Cs3ZnI5 (Pnma): theory against experiment

Band gap: calculated: r2SCAN+rVV10 3.69 eV; HSE06 4.27 eV | experiment: 4.33 eV (optical gap, zero-dimensional halide with isolated ZnI4 tetrahedra, diffuse reflectance)